When monoclinic Y2SiGeO7 [Cm] (-3% uniaxial strain along [010], other dimensions held) is calculated with DFT-r2SCAN, the electron effective mass is 0.49 electron masses. We ran DFT-r2SCAN on BeGa2P2S [P-6m2] and found that its volume is 19.1 Å³ per atom. When GeSiO4 [Cmmm] (+1% uniaxial strain along [010]) is calculated with GW (G₀W₀@PBEsol), the calculated band gap is 4.97 eV. We ran DFT-PBEsol on AlRh2 [I4/mmm] and found that its density of states within about 0.2 eV of the Fermi level is 1.187 states/eV per atom and its mean Fermi velocity is 2.932 10⁵ m/s. When hexagonal ReMoTe4 [P-6m2] is calculated with DFT-r2SCAN, the magnetic moment is 0.16 μB per atom. We ran DFT-PBEsol on A-type scandium(III) oxide and found that its volume is 10.9 Å³ per atom. Measurements on Sc2O3 (Ia-3) find a volume of 11.80 Å³/atom (diffraction). When hexagonal ZnRbCO3F [P-6m2] is calculated with TPSS, the calculated band gap is 1.44 eV. We ran DFT-PBEsol on hexagonal V2STe2 [P-6m2] (spins alternating (0001) planes) and found that its density of states within about 0.4 eV of the Fermi level is 0.655 states/eV per atom, its spin polarisation near the Fermi level is -28.47 %, its largest spin moment on one atom is 1.005 μB and its energy relative to the ferromagnetic start is 0.01 meV per V atom. When brownmillerite In2Sr2O5 is calculated with PBEsol+D3(BJ), the volume is 15.3 Å³ per atom. In the lab, it shows a volume of 15.46 Å³/atom (diffraction). We ran DFT-PBEsol on monoclinic NiPt2Co [Cm] (-0.5% uniaxial strain along [100]) and found that its longest distance from Co to its first shell of neighbours is 2.746 Å and its mean transverse strain is 0.164 %. When rhombohedral CdCl2 (cadmium(II) chloride) [R-3m] (+0.75% uniaxial strain along [1-100]) is calculated with DFT (LDA) (remark: without LO-TO splitting), the highest zone-center phonon is 238 cm⁻¹. When L12 TaIr3 [Pm-3m] is calculated with DFT-PBE, the volume is 15.1 Å³ per atom. When it is measured, the volume is 14.70 Å³/atom (diffraction).